{"compound": "Ruddlesden–Popper bilayer strontium ruthenate", "space_group": "#139", "system": "-2.25% uniaxial strain along [110]", "method": "SevenNet-l3i5 (machine-learned potential)", "V/N [Å³/atom]": 13.5, "measured": "unstrained Sr3Ru2O7 (I4/mmm): volume 12.96 Å³/atom (diffraction)"}
{"compound": "O4TiZr", "space_group": "#166", "method": "MACE-MPA-0 (machine-learned potential)", "V/N [Å³/atom]": 10.4}
{"compound": "pyrochlore Mn2O7Y2", "system": "spins alternating (001) planes", "method": "GGA-PBEsol", "V/N [Å³/atom]": 10.9, "measured": "Mn2O7Y2 (Fd-3m): volume 11.03 Å³/atom (diffraction)"}
{"compound": "PtMn", "space_group": "P4/mmm", "method": "MACE-MPA-0 (machine-learned potential)", "remark": "doubtful: it relaxed to a cell whose proportions differ from the given one's by over 8%", "V/N [Å³/atom]": 15.0, "measured": "volume 14.66 Å³/atom (diffraction)"}